Calculated properties

According to GGA-PBE, HfWO5 [Pmn21] (+2% biaxial strain in the (010) plane, other dimensions held) (remark: doubtful) has an energy relative to the unstrained cell of 13.31 meV/atom.

According to GGA-PBE, Ni<sub>3</sub>SO<sub>6</sub> [No. 146] (biaxially strained by -0.75% in the (0001) plane) (remark: not the ground state) has a lattice constant a of 4.914 Å, a lattice constant c of 13.51 Å, a density of 5.365 g/cm³, a mean distance to the nearest neighbour of 1.802 Å, a shortest distance from S to its first shell of neighbours of 1.638 Å and a longest distance from S to its first shell of neighbours of 1.837 Å.

At the SCAN level, δ-NbN shows a density of states within about 0.2 eV of the Fermi level of 0.471 states/eV per atom and a mean Fermi velocity of 8.539 10⁵ m/s.

At the GGA-PBE level, InP<sub>3</sub>O<sub>9</sub> [No. 9] shows a shortest distance from P to its first shell of neighbours of 1.493 Å and a longest distance from P to its first shell of neighbours of 1.613 Å.

At the LDA level, SnWTe<sub>4</sub> [No. 10] shows a density of states within about 0.2 eV of the Fermi level of 0.523 states/eV per atom.

According to r²SCAN, In2GaAlO6 [P-6m2] (at 2 GPa) has a hole mass (harmonic mean over directions) of 1.903 m_e.

According to revTPSS, SrZrO3 [Pm-3m] (on the lattice of SrTiO3) has an electron effective mass of 0.43 electron masses.

According to HSE06@PBE, ordered In<sub>0.25</sub>Ga<sub>0.5</sub>Al<sub>0.25</sub>As [No. 115] (-1.2% uniaxial strain parallel to [100]) has a calculated smallest direct gap of 1.138 eV.

According to r²SCAN, BaMgTe2O7 [Ama2] has a lattice constant a of 5.572 Å, a lattice constant b of 15.26 Å, a lattice constant c of 7.308 Å, a density of 5.654 g/cm³ and a mean distance to the nearest neighbour of 1.989 Å. In the lab, it shows a = 5.558, b = 15.215, c = 7.307 Å (296 K, diffraction, on the paper's own axes).

At the optB88-vdW level, ordered Mo<sub>0.5</sub>W<sub>0.5</sub>S<sub>2</sub> [No. 187] (biaxially strained by -2% in the (0001) plane) shows an energy relative to the unstrained cell of 13.33 meV/atom and a mean in-plane stress, positive in tension of -5.967 GPa.

According to PET-OMat-S (machine-learned potential), PtCoNi<sub>6</sub> [No. 166] has a volume of 11.6 Å³ per atom.

At the GGA-PBE level, ordered ZrGe<sub>0.75</sub>Sn<sub>0.25</sub> [No. 156] (+2.4% (0001) biaxial strain, out-of-plane dimension fixed) shows a density of states within about 0.2 eV of the Fermi level of 0.666 states/eV per atom.

At the GGA-PBE level, AgCuS<sub>2</sub> [No. 14] (biaxially strained by -0.75% in the (001) plane) shows a longest distance from S to its first shell of neighbours of 2.525 Å and a strain normal to the (001) plane of 0.831 %.

According to GGA-PBE, a sheet of GeInSbTe<sub>4</sub> (remark: doubtful) has an electron affinity of 4.85 eV.

According to MACE-MPA-0 (machine-learned potential), Ba<sub>3</sub>HfSn<sub>2</sub>O<sub>9</sub> [No. 123] (remark: without LO-TO splitting) has a highest zone-center phonon of 667 cm⁻¹.

According to GGA-PBEsol, InS [No. 225] (keeping the InSe lattice) has a density of states within about 0.2 eV of the Fermi level of 0.543 states/eV per atom, a mean Fermi velocity of 7.141 10⁵ m/s, an elastic constant C11 of 30.46 GPa, an elastic constant C12 of 41.36 GPa and an elastic constant C44 of 19.47 GPa.

According to SevenNet-l3i5 (machine-learned potential), ordered Hf<sub>0.75</sub>Ti<sub>0.25</sub>O<sub>2</sub> [No. 25] has a volume of 11.1 Å³ per atom.

At the r²SCAN level, TiMoCo [No. 46] shows a formation energy of -0.08 eV per atom.

According to GGA-PBEsol, ordered Sc<sub>0.5</sub>In<sub>0.5</sub>N [No. 12] (biaxially strained by +1% in the (001) plane) has a volume of 12.1 Å³ per atom.

At the GGA-PBE level, MnFePtNi [Pmmm] shows a volume of 13.1 Å³ per atom.

According to PET-OMat-S+D3(BJ) (machine-learned potential), Ga8Te4Se3S [P3m1] has a formation energy of -0.42 eV per atom.

According to SevenNet-0 (machine-learned potential), W2MoSi6 [Fmmm] has a formation energy of -0.47 eV per atom.

According to PET-MAD-S 1.6 (machine-learned potential), YScF<sub>6</sub> [No. 164] has a volume of 13.3 Å³ per atom.

According to MEAM (force field), Fe<sub>6</sub>Co<sub>5</sub>Ni [No. 47] has a shear modulus (Hill average) of 74.68 GPa and a Young's modulus (Hill average) of 200.3 GPa.

According to GGA-PBEsol, ordered MoS<sub>0.5</sub>Se<sub>1.5</sub> [No. 187] (-1.5% (0001) biaxial strain, out-of-plane dimension fixed) has a hole mass (harmonic mean over directions) of 1.225 m_e.

At the rVV10 level, NaTl-type LiCd shows a density of states within about 0.2 eV of the Fermi level of 0.345 states/eV per atom, a mean Fermi velocity of 9.980 10⁵ m/s, a shear modulus (Hill average) of 13.19 GPa, a Young's modulus (Hill average) of 35.22 GPa, an elastic constant C11 of 40.28 GPa and an elastic constant C12 of 33.43 GPa.

According to EAM (force field), D022 TiAl<sub>3</sub> (remark: doubtful: it relaxed to a cell whose proportions differ from the given one's by over 8%) has a lowest optical phonon at the zone centre (negative if imaginary) of 224.3 cm⁻¹.

At the PET-OMat-S (machine-learned potential) level, Fe2PtNi5 [P4/mmm] shows a lowest optical phonon at the zone centre (negative if imaginary) of 120.7 cm⁻¹.

According to MACE-MPA-0 (machine-learned potential), Sn<sub>5</sub>OS<sub>4</sub> [No. 139] has a formation energy of -0.47 eV per atom.

At the r²SCAN level, MgSnAs<sub>2</sub> [No. 160] (remark: doubtful) shows a density of states within about 0.2 eV of the Fermi level of 0.035 states/eV per atom.

At the LDA level, HfVSe<sub>4</sub> [No. 10] (keeping the HfTaSe<sub>4</sub> lattice) shows a magnetic moment of 0.17 μB per atom.

According to HSE06@PBE, ordered Hf<sub>0.25</sub>Zr<sub>0.75</sub>O<sub>2</sub> [No. 111] (+2% (001) biaxial strain, out-of-plane dimension fixed) has a calculated smallest direct gap of 5.932 eV.